Calculated properties

CaO4 in P2/m, no. 10 by r2SCAN+rVV10 shifted to the HSE06 gap => refractive index extrapolated to infinite wavelength 1.75, electronic part of the relative permittivity (ε_el) 3.05, refractive index at 589 nm 1.91, birefringence in the long-wavelength limit 0.263, birefringence at 589 nm 0.296, energy at which direct absorption first reaches 1 per micrometre 2.36 eV
AsRhS in P2_13, no. 198 by r2SCAN shifted to the HSE06 gap => refractive index extrapolated to infinite wavelength 3.88, electronic part of the relative permittivity (ε_el) 15.1, refractive index at 589 nm 4.87, energy at which direct absorption first reaches 1 per micrometre 2.25 eV, calculated E_onset − E_g 0.33 eV, energy at which direct absorption first reaches 10 per micrometre 2.42 eV
LiCaAlF6 in P-31c by r2SCAN shifted to the HSE06 gap => refractive index extrapolated to infinite wavelength 1.39, electronic part of the relative permittivity (ε_el) 1.94, refractive index at 589 nm 1.40, birefringence in the long-wavelength limit 0.001, birefringence at 589 nm 0.001, Abbe number V_d 130 [experiment: refractive index = 1.39 (trigonal, single crystal, average index)]
Ag3CsK2P2 in R-3m, no. 166 by r2SCAN+rVV10 shifted to the HSE06 gap => refractive index extrapolated to infinite wavelength 2.71, electronic part of the relative permittivity (ε_el) 7.34, refractive index at 589 nm 3.35, birefringence in the long-wavelength limit 0.125, birefringence at 589 nm 0.392, energy at which direct absorption first reaches 1 per micrometre 1.65 eV
gamma-Bi2O7Sn2 by r2SCAN shifted to the HSE06 gap with spin–orbit coupling => refractive index extrapolated to infinite wavelength 2.32, electronic part of the relative permittivity (ε_el) 5.37, refractive index at 589 nm 2.42, Abbe number V_d 16, energy at which direct absorption first reaches 1 per micrometre 3.76 eV, calculated E_onset − E_g 0.38 eV
AgInSeTe in Cc, no. 9 by r2SCAN+rVV10 shifted to the HSE06 gap => refractive index extrapolated to infinite wavelength 2.90, electronic part of the relative permittivity (ε_el) 8.44, refractive index at 589 nm 3.25, birefringence in the long-wavelength limit 0.015, birefringence at 589 nm 0.044, energy at which direct absorption first reaches 1 per micrometre 1.06 eV
NaBaAsO4 in P3m1 by r2SCAN shifted to the HSE06 gap => refractive index extrapolated to infinite wavelength 1.71, electronic part of the relative permittivity (ε_el) 2.93, refractive index at 589 nm 1.73, birefringence in the long-wavelength limit 0.036, birefringence at 589 nm 0.037, Abbe number V_d 53
MnO4W in C2/c, no. 15 by r2SCAN+U shifted to the HSE06 gap => refractive index extrapolated to infinite wavelength 2.19, electronic part of the relative permittivity (ε_el) 4.79, refractive index at 589 nm 2.27, birefringence in the long-wavelength limit 0.245, birefringence at 589 nm 0.293, Abbe number V_d 18 [experiment: MnO4W (huebnerite, P2/c): refractive index = 2.22 (at 589 nm); MnO4W (hübnerite, P2/c): size of the birefringence = 0.13 (single crystal, at 589 nm); MnO4W (monoclinic wolframite-type, P2/c): electronic permittivity = 6.25 (single crystal, along c, 10 K, polarized infrared reflectivity)]
PuRa3Se7 in Imm2, no. 44 by r2SCAN+rVV10 shifted to the HSE06 gap => refractive index extrapolated to infinite wavelength 2.59, electronic part of the relative permittivity (ε_el) 6.72, refractive index at 589 nm 2.43, birefringence in the long-wavelength limit 0.130, birefringence at 589 nm 0.515, energy at which direct absorption first reaches 1 per micrometre 1.53 eV
Cs8CmO6 in P-1 by r2SCAN+rVV10 shifted to the HSE06 gap => refractive index extrapolated to infinite wavelength 2.01, electronic part of the relative permittivity (ε_el) 4.04, refractive index at 589 nm 2.09, birefringence in the long-wavelength limit 0.113, birefringence at 589 nm 0.133, energy at which direct absorption first reaches 1 per micrometre 1.91 eV
Al2CaTe4 in Cccm, no. 66 by r2SCAN+rVV10 shifted to the HSE06 gap => refractive index extrapolated to infinite wavelength 2.69, electronic part of the relative permittivity (ε_el) 7.25, refractive index at 589 nm 2.94, birefringence in the long-wavelength limit 0.203, birefringence at 589 nm 0.263, energy at which direct absorption first reaches 1 per micrometre 3.06 eV
CdBr2 in R-3m by r2SCAN+rVV10 shifted to the HSE06 gap => refractive index extrapolated to infinite wavelength 2.00, electronic part of the relative permittivity (ε_el) 3.99, refractive index at 589 nm 2.05, birefringence in the long-wavelength limit 0.029, birefringence at 589 nm 0.031, Abbe number V_d 26
RbMgPO4 in Pna21 by r2SCAN shifted to the HSE06 gap => refractive index extrapolated to infinite wavelength 1.52, electronic part of the relative permittivity (ε_el) 2.30, refractive index at 589 nm 1.53, birefringence in the long-wavelength limit 0.003, birefringence at 589 nm 0.003, Abbe number V_d 78
CsSc(CO3)2 in C2/c by r2SCAN shifted to the HSE06 gap => refractive index extrapolated to infinite wavelength 1.67, electronic part of the relative permittivity (ε_el) 2.78, refractive index at 589 nm 1.69, birefringence in the long-wavelength limit 0.109, birefringence at 589 nm 0.115, Abbe number V_d 49
CsYP4O12 in P21/c by r2SCAN shifted to the HSE06 gap => refractive index extrapolated to infinite wavelength 1.63, electronic part of the relative permittivity (ε_el) 2.65, refractive index at 589 nm 1.64, birefringence in the long-wavelength limit 0.007, birefringence at 589 nm 0.008, Abbe number V_d 78
BaCaMgPSb in Cmc2_1, no. 36 by r2SCAN+rVV10 shifted to the HSE06 gap => refractive index extrapolated to infinite wavelength 2.89, electronic part of the relative permittivity (ε_el) 8.37, refractive index at 589 nm 3.45, birefringence in the long-wavelength limit 0.049, birefringence at 589 nm 0.483, energy at which direct absorption first reaches 1 per micrometre 1.50 eV
As2BaO8Ru in P-3, no. 147 by r2SCAN shifted to the HSE06 gap => refractive index extrapolated to infinite wavelength 2.04, electronic part of the relative permittivity (ε_el) 4.15, refractive index at 589 nm 1.95, birefringence in the long-wavelength limit 0.162, birefringence at 589 nm 0.970, energy at which direct absorption first reaches 1 per micrometre 1.93 eV
BaF9Mn2Rb3 in P-3m1, no. 164 by r2SCAN+U shifted to the HSE06 gap => refractive index extrapolated to infinite wavelength 1.47, electronic part of the relative permittivity (ε_el) 2.17, refractive index at 589 nm 1.48, birefringence in the long-wavelength limit 0.011, birefringence at 589 nm 0.011, Abbe number V_d 78
C14H16NiO2P2Se4 in P-1, no. 2 by r2SCAN+rVV10 shifted to the HSE06 gap => refractive index extrapolated to infinite wavelength 1.92, electronic part of the relative permittivity (ε_el) 3.70, refractive index at 589 nm 1.98, birefringence in the long-wavelength limit 0.167, birefringence at 589 nm 0.184, Abbe number V_d 21
BaBr4Pb in P4/mmm, no. 123 by r2SCAN shifted to the HSE06 gap with spin–orbit coupling => refractive index extrapolated to infinite wavelength 2.06, electronic part of the relative permittivity (ε_el) 4.25, refractive index at 589 nm 2.16, birefringence in the long-wavelength limit 0.013, birefringence at 589 nm 0.021, Abbe number V_d 13
Pb2CuO2Cl2 in I4/mmm by r2SCAN+rVV10 shifted to the HSE06 gap => refractive index extrapolated to infinite wavelength 2.37, electronic part of the relative permittivity (ε_el) 5.60, refractive index at 589 nm 2.52, birefringence in the long-wavelength limit 0.260, birefringence at 589 nm 0.391, energy at which direct absorption first reaches 1 per micrometre 2.86 eV
ClH2Sc in R-3m, no. 166 by r2SCAN+rVV10 shifted to the HSE06 gap => refractive index extrapolated to infinite wavelength 2.86, electronic part of the relative permittivity (ε_el) 8.16, refractive index at 589 nm 2.28, birefringence in the long-wavelength limit 0.848, birefringence at 589 nm 0.108, energy at which direct absorption first reaches 1 per micrometre 0.92 eV
Al3CsF12Rb2 in R-3m, no. 166 by r2SCAN shifted to the HSE06 gap => refractive index extrapolated to infinite wavelength 1.41, electronic part of the relative permittivity (ε_el) 1.99, refractive index at 589 nm 1.42, birefringence in the long-wavelength limit 0.002, birefringence at 589 nm 0.002, Abbe number V_d 120
InSbO4 in P21/c by r2SCAN shifted to the HSE06 gap => refractive index extrapolated to infinite wavelength 1.97, electronic part of the relative permittivity (ε_el) 3.88, refractive index at 589 nm 2.02, birefringence in the long-wavelength limit 0.027, birefringence at 589 nm 0.023, Abbe number V_d 25